First-principles data

Formula  Space group  Case  Functional  Remark  Result  measured
HgIn2Te4  Aem2, no. 39  -  r2SCAN meta-GGA  -  volumetric mass density 6.143 g/cm^3; mean nearest-neighbour distance 2.805 Å; cell parameter a 8.989 Å; unit-cell parameter b 8.995 Å; length of lattice vector c 12.58 Å  HgIn2Te4 (defect chalcopyrite, I-4): density 6.3 g/cm³ (structure assignment marked uncertain)
RbTiSSe  Pmm2, no. 25  -  DFT-LDA  -  volumetric mass density 3.414 g/cm^3; mean nearest-neighbour distance 2.538 Å; cell parameter a 3.912 Å; unit-cell parameter b 4.077 Å; length of lattice vector c 7.450 Å; average of the 4 shortest interatomic distances from the Rb site 3.162 Å  -
L12 Fe3Ni  Pm-3m, no. 221  -  GGA-PBEsol  doubtful  volumetric mass density 8.657 g/cm^3; mean nearest-neighbour distance 2.485 Å; cell parameter a 3.514 Å; average of the 12 shortest interatomic distances from the Ni site 2.485 Å  -
GeC5  P3m1  -  r2SCAN meta-GGA  -  volumetric mass density 4.776 g/cm^3; mean nearest-neighbour distance 1.594 Å; cell parameter a 2.780 Å; length of lattice vector c 6.891 Å; average of the 4 shortest interatomic distances from the Ge site 1.858 Å  -
elpasolite Cs2NaBiF6  -  -  GGA-PBEsol  -  volumetric mass density 5.313 g/cm^3; mean nearest-neighbour distance 2.460 Å; cell parameter a 9.145 Å; average of the 6 shortest interatomic distances from the Bi site 2.260 Å  a = 9.19 Å (diffraction)
AsP2  Pa-3  -  PBE+D3(BJ)  -  volumetric mass density 4.132 g/cm^3; mean nearest-neighbour distance 2.268 Å; cell parameter a 6.037 Å; minimum distance from As to any other atom 2.557 Å  -
Ni3AgCu2Ge2  Pmm2, no. 25  -  GGA-PBE  -  volumetric mass density 8.856 g/cm^3; mean nearest-neighbour distance 2.532 Å; cell parameter a 4.116 Å; unit-cell parameter b 5.495 Å; length of lattice vector c 4.611 Å; average of the 12 shortest interatomic distances from the Ge site 2.651 Å  -
In2AlAs3  I-4m2, no. 119  -  GGA-PBE  -  volumetric mass density 4.863 g/cm^3; mean nearest-neighbour distance 2.586 Å; cell parameter a 4.263 Å; length of lattice vector c 18.09 Å; average of the 4 shortest interatomic distances from the As site 2.613 Å  -
spinel magnesium indate  Fd-3m, no. 227  -  GGA-PBEsol  doubtful  volumetric mass density 5.898 g/cm^3  -
CaPb2Bi2  P-3m1, no. 164  -  GGA-PBEsol  -  volumetric mass density 8.352 g/cm^3; mean nearest-neighbour distance 3.245 Å; cell parameter a 5.350 Å; length of lattice vector c 6.996 Å; average of the 4 shortest interatomic distances from the Pb site 3.202 Å  -
scandium orthoniobate  Pmn2_1, no. 31  -  GGA-PBEsol  -  volumetric mass density 4.953 g/cm^3; mean nearest-neighbour distance 1.956 Å; cell parameter a 3.385 Å; unit-cell parameter b 7.541 Å; length of lattice vector c 5.302 Å; average of the 7 shortest interatomic distances from the Sc site 2.185 Å  -
Lu3Pt2PdBi3  Imm2, no. 44  -  GGA-PBEsol  -  volumetric mass density 12.91 g/cm^3; mean nearest-neighbour distance 2.828 Å; cell parameter a 4.642 Å; unit-cell parameter b 13.92 Å; length of lattice vector c 6.563 Å; average of the 8 shortest interatomic distances from the Pd site 2.840 Å  -
ZrTaN2  P4/mmm, no. 123  -  GGA-PBEsol  -  volumetric mass density 11.24 g/cm^3; mean nearest-neighbour distance 2.229 Å; cell parameter a 3.153 Å; length of lattice vector c 4.463 Å; average of the 6 shortest interatomic distances from the Ta site 2.230 Å  -
CSi5  P-6m2, no. 187  -  r2SCAN meta-GGA  -  volumetric mass density 2.530 g/cm^3; mean nearest-neighbour distance 2.130 Å; cell parameter a 3.576 Å; length of lattice vector c 18.07 Å; average of the 4 shortest interatomic distances from the C site 2.086 Å  -
ZrSiC2  P3m1, no. 156  -  GGA-PBEsol  -  volumetric mass density 4.527 g/cm^3; mean nearest-neighbour distance 1.979 Å; cell parameter a 3.315 Å; average of the 4 shortest interatomic distances from the Zr site 2.132 Å  -
WHfTe4  P3m1, no. 156  -  rev-vdW-DF2  -  volumetric mass density 8.754 g/cm^3; mean nearest-neighbour distance 2.811 Å; cell parameter a 3.734 Å; length of lattice vector c 13.71 Å; average of the 3 shortest interatomic distances from the Te site 2.811 Å  -
SnHg2Zn2S5  Imm2, no. 44  -  r2SCAN meta-GGA  -  volumetric mass density 5.648 g/cm^3; mean nearest-neighbour distance 2.434 Å; cell parameter a 3.976 Å; unit-cell parameter b 22.38 Å; length of lattice vector c 5.360 Å; average of the 4 shortest interatomic distances from the Sn site 2.749 Å  -
V3Re  P4/mmm, no. 123  -  r2SCAN meta-GGA  -  volumetric mass density 10.42 g/cm^3; mean nearest-neighbour distance 2.599 Å; cell parameter a 4.240 Å; length of lattice vector c 3.006 Å; average of the 8 shortest interatomic distances from the V site 2.599 Å  -
NaHNb2O6  R3, no. 146  -  GGA-PBEsol  -  volumetric mass density 4.293 g/cm^3; mean nearest-neighbour distance 1.772 Å; cell parameter a 5.338 Å; length of lattice vector c 14.38 Å; average of the 6 shortest interatomic distances from the H site 2.093 Å  -
AgGeAs  P4_2/mmc, no. 131  -  GGA-PBEsol  -  volumetric mass density 6.449 g/cm^3; mean nearest-neighbour distance 2.547 Å; cell parameter a 4.896 Å; length of lattice vector c 5.487 Å; average of the 4 shortest interatomic distances from the Ge site 2.775 Å  -
β-trisilicon tetranitride  P6_3/m, no. 176  at a pressure of 1.5 GPa  GGA-PBE  -  volumetric mass density 3.148 g/cm^3; mean nearest-neighbour distance 1.742 Å; minimum distance from Si to any other atom 1.739 Å  Si3N4 (β, P63/m) at ambient pressure: density 3.1 g/cm³ (ceramic, hot-pressed)
Cs2SrSnCl6  P4/mmm, no. 123  -  GGA-PBEsol  -  volumetric mass density 3.279 g/cm^3; mean nearest-neighbour distance 3.000 Å; cell parameter a 5.575 Å; length of lattice vector c 11.16 Å; average of the 6 shortest interatomic distances from the Sr site 2.799 Å  -
Cr3In2  R-3m, no. 166  -  GGA-PBE  -  volumetric mass density 7.804 g/cm^3; mean nearest-neighbour distance 2.475 Å; cell parameter a 5.445 Å; length of lattice vector c 19.17 Å; average of the 11 shortest interatomic distances from the Cr site 2.708 Å  -
cotunnite-type calcium dihydride  -  -  GGA-PBEsol  -  volumetric mass density 2.040 g/cm^3; mean nearest-neighbour distance 2.269 Å; cell parameter a 5.808 Å; unit-cell parameter b 3.532 Å; length of lattice vector c 6.682 Å; average of the 9 shortest interatomic distances from the Ca site 2.373 Å  density 1.9 g/cm³ (298 K), a = 5.945, b = 3.592, c = 6.805 Å (powder X-ray diffraction, on the paper's own axes)
Gd2CuS4  I4/mmm  -  GGA-PBEsol  -  volumetric mass density 6.108 g/cm^3; mean nearest-neighbour distance 2.460 Å; cell parameter a 4.334 Å; length of lattice vector c 14.65 Å; average of the 9 shortest interatomic distances from the Gd site 2.997 Å  -
rock-salt zirconium(IV) carbide  Fm-3m, no. 225  -  GGA-PBEsol  -  volumetric mass density 6.726 g/cm^3; mean nearest-neighbour distance 2.336 Å; cell parameter a 4.672 Å; average of the 6 shortest interatomic distances from the Zr site 2.336 Å  density 6.73 g/cm³ (cubic, 293 K), a = 4.698 Å (B1 (NaCl), MC_x)
tin(IV) oxide  Pccn, no. 56  -  GGA-PBEsol  -  volumetric mass density 4.617 g/cm^3; mean nearest-neighbour distance 1.955 Å; cell parameter a 5.804 Å; unit-cell parameter b 9.991 Å; length of lattice vector c 7.478 Å; average of the 4 shortest interatomic distances from the Sn site 1.989 Å  SnO2 (tetragonal, P42/mnm): density 7 g/cm³
MgCu2-type BaPd2  -  biaxially strained by +2.4% in the (001) plane  r2SCAN meta-GGA  -  volumetric mass density 8.873 g/cm^3; mean nearest-neighbour distance 2.971 Å; min. Ba–1NN distance 3.258 Å; first-shell Ba bond distance (max.) 3.494 Å; perpendicular strain ε⊥ along the (001) normal -3.000 %  -
rock-salt InP  Fm-3m  -  r2SCAN meta-GGA  -  volumetric mass density 5.842 g/cm^3; mean nearest-neighbour distance 2.747 Å; cell parameter a 5.493 Å; average of the 6 shortest interatomic distances from the P site 2.747 Å  InP (F-43m): density 4.79 g/cm³ (theoretical density)
nickel thioindate thiospinel  -  -  GGA-PBEsol  -  volumetric mass density 4.955 g/cm^3; mean nearest-neighbour distance 2.328 Å; cell parameter a 10.38 Å; average of the 6 shortest interatomic distances from the In site 2.612 Å  density 4.8 g/cm³ (inverse spinel), a = 10.518 Å (spinel)
LiCa2Al  Fm-3m, no. 225  -  GGA-PBEsol  -  volumetric mass density 1.775 g/cm^3; mean nearest-neighbour distance 3.260 Å; cell parameter a 7.529 Å; average of the 8 shortest interatomic distances from the Ca site 3.260 Å  -
YScAlN3  I4mm  -  GGA-PBEsol  -  volumetric mass density 4.815 g/cm^3; mean nearest-neighbour distance 2.063 Å; cell parameter a 3.234 Å; length of lattice vector c 13.38 Å; average of the 6 shortest interatomic distances from the Al site 2.205 Å  -